Calculated properties

| compound | symmetry | system | measured | theory | remark | formation energy per atom [eV/atom] |
|---|---|---|---|---|---|---|
| PdNi4In | F-43m | - | - | HSE | - | -0.01 |
| Cs3RbPd2H4 | Amm2, no. 38 | - | - | MACE-MPA-0 (machine-learned potential) | - | -0.26 |
| Cs2CdGeS3O | P1, no. 1 | - | - | LDA | doubtful: it includes the strain energy of another functional's geometry | -1.15 |
| Sr2LaRh | R3m | - | - | PET-OMAD-S (machine-learned potential) | - | -0.23 |
| Nb2Co7 | C2/m, no. 12 | - | - | r²SCAN | doubtful | -0.07 |
| Cr3WMo2C6 | P3m1, no. 156 | - | - | PET-OMat-S (machine-learned potential) | - | -0.09 |
| Ta3NbMn2 | P4/mmm, no. 123 | - | - | HSE | doubtful: it includes the strain energy of another functional's geometry | 0.29 |
| Sc2TeSe | R-3m, no. 166 | - | - | r2SCAN+D3(BJ) | doubtful: it includes the strain energy of another functional's geometry | -1.61 |
| Y5PtAu4 | P4/mmm, no. 123 | - | - | r²SCAN | - | -1.01 |
| YAlGeO5 | Pbam | - | - | BEEF-vdW | doubtful: it includes the strain energy of another functional's geometry | -2.80 |
| SrCa2Zn2 | I4/mmm, no. 139 | - | - | TM | doubtful: it includes the strain energy of another functional's geometry | 0.00 |
| InGa5TeSe5 | Cm, no. 8 | ultrathin sheet, 1L nanosheet | - | r2SCAN+D3(BJ) | - | -0.56 |
| W3SiGe5 | C2, no. 5 | - | - | PET-OMAD-S (machine-learned potential) | - | -0.03 |
| cubic potassium metatantalate | - | - | formation enthalpy -1408 kJ/mol (perovskite, powder, calorimetry) | SevenNet-l3i5+D3(BJ) (machine-learned potential) | - | -2.74 |
| Sr2MnCu3As4 | P-4m2 | - | - | GGA-PBEsol | not the ground state | -0.53 |
| MgNi6Ge6 | P6/mmm, no. 191 | - | - | r2SCAN+rVV10 | - | -0.24 |
| BaAgF5 | P-1, no. 2 | - | - | r²SCAN | - | -2.52 |
| strontium orthogermanate (Sr2GeO4) | P2_1/c, no. 14 | - | - | r2SCAN+D3(BJ) | doubtful: it includes the strain energy of another functional's geometry | -2.81 |
| Zr3Pt3AlGa2 | Amm2 | - | - | HSE | doubtful: it includes the strain energy of another functional's geometry | -1.18 |
| SrRu2Ge2 | I4/mmm | - | - | MACE-MPA-0 (machine-learned potential) | - | -0.51 |
| monoclinic AgCNS | - | - | formation enthalpy 21 kcal/mol | AM05 | doubtful: it includes the strain energy of another functional's geometry | 0.30 |
| LaHfSbO6 | P312 | - | - | HSE | - | -2.89 |
| InGa2AsSb2 | Cm, no. 8 | - | - | PET-OMat-S (machine-learned potential) | - | -0.16 |
| LaNiGeN | P4/nmm, no. 129 | - | - | HSE | doubtful: it includes the strain energy of another functional's geometry | -0.90 |